First-principles data

We ran r²SCAN+D3(BJ) on C6H2F4O2 (space group #14) (biaxially strained by +1% in the (010) plane) (remark: without LO-TO splitting) and found that its ω_max(Γ) is 3459 1/cm.

When MnFe3Al2 (space group Cmmm) (at 2 GPa) is calculated with PBEsol, the mean density of states in a window of roughly ±0.2 eV centred on EF is 1.071 states/eV per atom, the spin polarization ratio near the Fermi energy is 41.90 % and the largest on-site spin moment is 1.644 μB.

When ordered SnS0.5Te0.5 (space group #123) is calculated with rev-vdW-DF2, the computed VBM–CBM gap is 0.00 eV.

When GaV2Si (space group #194) is calculated with r2SCAN, the formation enthalpy is -0.01 eV per atom.

When CoNi4Ru2Si4 (space group P3m1) (on the lattice of CoNi4Ru2Ge4) is calculated with HSE06, the mean density of states in a window of roughly ±0.4 eV centred on EF is 0.484 states/eV per atom.

When GaFe12Ge3 (space group #44) (collinear AFM, moments changing sign from one (010) plane to the next) is calculated with SOGGA, the computed VBM–CBM gap is 0.00 eV.

When Al5Sb3Se3 (space group #25) (uniaxial strain ε = +2.4% along [010]) is calculated with r2SCAN, the volume is 28.8 Å³/atom.

When AgRb5As2 (space group #166) is calculated with WC, the conduction-band effective mass is 0.17 m_e.

When As2SSe2 (space group #12) is calculated with r²SCAN+D4 (remark: doubtful), the strong optical absorption onset E_onset at 10 μm⁻¹ is 1.285 eV.

We ran r2SCAN on AgNiCo2Mo4 (space group #25) and found that its mean density of states in a window of roughly ±0.4 eV centred on EF is 0.834 states/eV per atom.

We ran LDA on Fe3AlSiGe (space group P4mm) (remark: doubtful: it includes the strain energy of another functional's geometry) and found that its energy relative to the ordered P4/mmm structure is -7.040 meV/atom.

We ran PBEsol on Al6CuPtRh (space group #99) and found that its volume is 16.6 Å³/atom.

We ran WC on TiTa3 (space group Fm-3m) and found that its mean density of states in a window of roughly ±0.2 eV centred on EF is 1.708 states/eV per atom and its average Fermi velocity is 4.275 10⁵ m/s.

When Ga2Ru3Nb3 (space group #160) is calculated with HSE06, the formation enthalpy is -0.47 eV per atom.

We ran r²SCAN+D3(BJ)-ATM on Ga2AlCu3Te6 (space group #8) (ordering with Cm symmetry, 40% of pairs unlike) and found that its mean density of states in a window of roughly ±0.4 eV centred on EF is 0.150 states/eV per atom.

We ran PET-OMat-S (machine-learned potential) on ZrCo2Si2 (space group #139) and found that its volume is 13.6 Å³/atom.

When Ni2CuIO6 (space group #146) is calculated with PET-OMat-S (machine-learned potential), the bulk modulus is 141 GPa.

We ran GAM on CrMo2W2N5 (space group #156) (+1.5% [0001] uniaxial strain, lateral dimensions fixed) and found that its mean density of states in a window of roughly ±0.2 eV centred on EF is 0.740 states/eV per atom, its E(ε) − E(0) is 3.934 meV/atom and its uniaxial stress (tension positive) is 9.081 GPa.

We ran MS0 on CrRaSeO6 (space group #149) (external pressure of 6 GPa) and found that its mean density of states in a window of roughly ±0.2 eV centred on EF is 0.454 states/eV per atom, its spin polarization ratio near the Fermi energy is 100 % and its largest on-site spin moment is 2.036 μB.

When AlPtLaO6 (space group #149) (biaxially strained by -1% in the (10-10) plane) is calculated with BLYP, the mean density of states in a window of roughly ±0.2 eV centred on EF is 0.918 states/eV per atom, the E(ε) − E(0) is 1.520 meV/atom and the avg. in-plane stress (+ = tension) is -1.886 GPa.

When Pd2CoLa3Mg3 (space group #189) is calculated with N12, the volume is 22.9 Å³/atom.

We ran SevenNet-0+D3(BJ) (machine-learned potential) on Cd4HgS4Te (space group Cm) (+0.8% biaxial strain in the (001) plane) and found that its E(ε) − E(0) is 0.497 meV/atom and its avg. in-plane stress (+ = tension) is 0.367 GPa.

We ran PET-MAD-S 1.6 (machine-learned potential) on SnGeSb (space group #164) and found that its second-order elastic constant C44 is 0.57 GPa and its ν (Hill average) is 0.354.

We ran GW (G0W0 from HSE06) on PbTi4O9 (space group C2) (on the lattice of PbGe4O9) and found that its computed smallest direct gap is 5.180 eV.

We ran PET-OMat-S (machine-learned potential) on ordered Hf0.5Ti1.5MoGe2 (space group #38) and found that its lowest q = 0 optical phonon frequency ν_opt (minus sign if imaginary) is 91.96 1/cm.

Experimentally, ZrPbO3 (Pbam) has a volume of 14.27 Å³/atom (100 K, diffraction). We ran PET-OMAD-S (machine-learned potential) on cubic ZrPbO3 (space group #221) and found that its volume is 14.2 Å³/atom.

When KNaTa2O6 (space group Amm2) is calculated with PBEsol, the longest K bond length in the first coordination shell is 2.836 angstrom.

We ran MACE-MPA-0 (machine-learned potential) on TiMoN2 (space group P-3m1) and found that its lowest q = 0 optical phonon frequency ν_opt (minus sign if imaginary) is 168.6 1/cm.

We ran r2SCAN on Ti2HfInN4 (space group #10) and found that its volume is 10.9 Å³/atom.

When Al4MoNb3 (space group #2) is calculated with LDA, the mean density of states in a window of roughly ±0.4 eV centred on EF is 0.712 states/eV per atom.

We ran revPBE0 on BaAs3 (space group #14) (at the lattice parameters of BaP3) and found that its computed VBM–CBM gap is 2.02 eV.

When In2Pu (space group #227) is calculated with r2SCAN, the formation enthalpy is -0.41 eV per atom.